{"compound": "Ir2Pd3", "space_group": "R-3m", "method": "r2SCAN", "lattice constant a [Å]": 2.744, "cell parameter along the c axis [Å]": 33.53}
{"compound": "orthorhombic Al2 As4 In3 P1", "space_group": "Imm2", "method": "r2SCAN", "lattice constant a [Å]": 4.153, "unit cell dimension b [Å]": 4.164, "cell parameter along the c axis [Å]": 29.51}
{"compound": "rhombohedral C3 Lu2 N6", "space_group": "R-3c", "method": "r2SCAN", "lattice constant a [Å]": 6.269, "cell parameter along the c axis [Å]": 29.46, "observed": "a = 6.267, c = 29.367 Å (293 K, diffraction)"}
{"compound": "Y2Pt4Ga3Si", "space_group": "C222", "system": "In substituting for Ga (4-fold site), 1 in 9", "method": "r2SCAN", "lattice constant a [Å]": 5.868, "unit cell dimension b [Å]": 5.870, "cell parameter along the c axis [Å]": 10.58, "average distance from the impurity site to the 4 nearest atoms [Å]": 2.601, "per-atom volume change ΔV/V0 [%]": 1.379}
{"compound": "orthorhombic Co1 Ni1 Si3 Zr3", "space_group": "Amm2", "system": "Fe replacing Ni, 1 in 6", "method": "r2SCAN", "lattice constant a [Å]": 12.92, "unit cell dimension b [Å]": 3.836, "cell parameter along the c axis [Å]": 10.01, "average distance from the impurity site to the 4 nearest atoms [Å]": 2.318, "per-atom volume change ΔV/V0 [%]": 0.026}
{"compound": "trigonal Mo1 Te4 Ti1", "space_group": "P-3m1", "system": "I replacing Te (site 1 of 4), 1 in 24", "method": "r2SCAN+rVV10", "lattice constant a [Å]": 3.641, "average distance from the impurity site to the 3 nearest atoms [Å]": 2.829, "per-atom volume change ΔV/V0 [%]": 0.229}
{"compound": "monoclinic Ge4 Nb1 W1", "space_group": "C2/m", "method": "PBEsol", "lattice constant a [Å]": 8.958, "unit cell dimension b [Å]": 3.333, "cell parameter along the c axis [Å]": 6.664, "density ρ [g/cm^3]": 10.20, "mean nearest-neighbour distance [Å]": 2.710, "cell angle beta (conventional cell) [degrees]": 111.8}
{"compound": "triclinic Ag1 Au5 In6 Sn3", "space_group": "P1", "method": "r2SCAN", "lattice constant a [Å]": 4.632, "unit cell dimension b [Å]": 8.091, "cell parameter along the c axis [Å]": 10.40}
{"compound": "tetragonal Co1 Ti3 Zn2", "space_group": "P4/mmm", "method": "r2SCAN", "lattice constant a [Å]": 3.045, "cell parameter along the c axis [Å]": 9.334, "density ρ [g/cm^3]": 6.393, "mean nearest-neighbour distance [Å]": 2.637, "minimum nearest-neighbour distance [Å]": 2.575}
{"compound": "Mg3ZnSe4", "space_group": "P-43m", "method": "HSE06", "lattice constant a [Å]": 5.892}
{"compound": "monoclinic Ag1 Br1 H3 N1", "space_group": "P2_1/m", "system": "Pb replacing Ag, 1 in 8", "method": "r2SCAN", "lattice constant a [Å]": 4.270, "unit cell dimension b [Å]": 5.969, "cell parameter along the c axis [Å]": 6.978, "mean distance between the dopant and the closest atom [Å]": 2.557, "per-atom volume change ΔV/V0 [%]": 4.425}
{"compound": "InAlPAs", "space_group": "I212121", "method": "r2SCAN", "lattice constant a [Å]": 5.785, "unit cell dimension b [Å]": 5.790, "cell parameter along the c axis [Å]": 11.53}
{"compound": "trigonal Al8 Y1 Zr3", "space_group": "P3m1", "system": "Na replacing Zr (next to 12 Al, 3 Y and 1 Zr), 1 in 9", "method": "PBEsol", "lattice constant a [Å]": 5.311, "cell parameter along the c axis [Å]": 8.872, "average distance from the impurity site to the 16 nearest atoms [Å]": 3.224, "per-atom volume change ΔV/V0 [%]": 0.769}
{"compound": "Cr4TiSe8", "space_group": "P-3m1", "system": "Bi substituting for Se (4-fold site), 1 in 16", "method": "r2SCAN", "lattice constant a [Å]": 7.312, "cell parameter along the c axis [Å]": 5.960, "average distance from the impurity site to the 4 nearest atoms [Å]": 2.906, "per-atom volume change ΔV/V0 [%]": 1.249}
{"compound": "orthorhombic Al8 Mo1 Ta1 Ti2", "space_group": "Pmm2", "method": "PBEsol", "lattice constant a [Å]": 3.895, "unit cell dimension b [Å]": 3.926, "cell parameter along the c axis [Å]": 12.11}
{"compound": "monoclinic Se1 Te1 Zr1", "space_group": "P2_1/m", "system": "Br replacing Te, 6.25% Br", "method": "r2SCAN+D3(BJ)", "lattice constant a [Å]": 6.583, "unit cell dimension b [Å]": 3.884, "cell parameter along the c axis [Å]": 6.712, "average distance from the impurity site to the 3 nearest atoms [Å]": 2.877, "per-atom volume change ΔV/V0 [%]": -0.599}
{"compound": "RbKCl2", "space_group": "Fm-3m", "method": "HSE06", "lattice constant a [Å]": 7.791, "density ρ [g/cm^3]": 2.745, "mean nearest-neighbour distance [Å]": 3.374, "minimum nearest-neighbour distance [Å]": 3.374, "observed": "K0.5Rb0.5Cl (alloy, rock salt, Fm-3m): density = 2.434 g/cm³ (300 K, X-ray density)"}
{"compound": "L12 TiAl3", "system": "Nb replacing Al, 1 in 24", "method": "r2SCAN", "lattice constant a [Å]": 3.971, "average distance from the impurity site to the 12 nearest atoms [Å]": 2.807, "per-atom volume change ΔV/V0 [%]": 1.099}
{"compound": "orthorhombic Bi1 La1 O6 Sc2", "space_group": "Pmm2", "system": "Sb replacing Bi, 1 in 4", "method": "r2SCAN", "lattice constant a [Å]": 3.813, "unit cell dimension b [Å]": 7.807, "cell parameter along the c axis [Å]": 5.028, "average distance from the impurity site to the 4 nearest atoms [Å]": 2.088, "per-atom volume change ΔV/V0 [%]": 0.123}
{"compound": "Ga2 In2 S3 Se1", "system": "2D slab", "method": "r2SCAN", "lattice constant a [Å]": 3.771, "unit cell dimension b [Å]": 6.550, "mean nearest-neighbour distance [Å]": 2.393, "vertical distance between the top and bottom atoms [Å]": 5.013, "mean Ga–neighbor distance (4 nearest neighbors) [Å]": 2.441}
{"compound": "Hf4In2BN", "space_group": "P-3m1", "system": "Si substituting for In, 1 in 8", "method": "r2SCAN", "lattice constant a [Å]": 3.341, "cell parameter along the c axis [Å]": 14.55, "average distance from the impurity site to the 12 nearest atoms [Å]": 3.180, "per-atom volume change ΔV/V0 [%]": -1.487}
{"compound": "orthorhombic As4 K7 Nb1", "space_group": "Pmn2_1", "system": "Sr replacing K (3-fold site), 1 in 14", "method": "HSE06", "lattice constant a [Å]": 10.53, "unit cell dimension b [Å]": 9.324, "cell parameter along the c axis [Å]": 8.277, "average distance from the impurity site to the 3 nearest atoms [Å]": 3.076, "per-atom volume change ΔV/V0 [%]": 2.530}
{"compound": "Heusler Co2MnGa", "space_group": "Fm-3m", "system": "Ir substituting for Ga, 1 in 8", "method": "r2SCAN", "lattice constant a [Å]": 5.716, "average distance from the impurity site to the 8 nearest atoms [Å]": 2.461, "per-atom volume change ΔV/V0 [%]": 2.041}
{"compound": "orthorhombic Ag1 Ca6 Pd5", "space_group": "Cmmm", "method": "r2SCAN", "lattice constant a [Å]": 5.004, "unit cell dimension b [Å]": 15.01, "cell parameter along the c axis [Å]": 7.043}